First-principles data

At the EAM (force field) level, tetragonal TaNi6Al (space group P4/mmm, no. 123) shows a volume per atom of 12 Å^3/atom.

At the HSE level, trigonal ordered Si0.5Sn0.5 (space group P-3m1, no. 164) shows a volume per atom of 27 Å^3/atom.

Measurements on AgGaO2 (Pna21) find a volume of 13.59 Å³/atom (293 K, diffraction). According to SevenNet-0 (machine-learned potential), β-AgGaO2 has a volume per atom of 14 Å^3/atom.

At the optB88-vdW level, ZrTiB (space group Cm) shows a volume per atom of 15 Å^3/atom.

At the SCAN level, trigonal Ba2SrZr2PbO9 (space group P-3m1, no. 164) shows a volume per atom of 15 Å^3/atom.

According to PET-OMat-S (machine-learned potential), monoclinic MgCd3SeSTe2 (space group Cm, no. 8) has a volume per atom of 31 Å^3/atom.

According to HSE, orthorhombic La3Au2 (space group Fmmm, no. 69) has a volume per atom of 30 Å^3/atom.

At the HSE level, monoclinic Cu4Mg2TiSnS2Te6 (space group Cm, no. 8) shows a volume per atom of 27 Å^3/atom.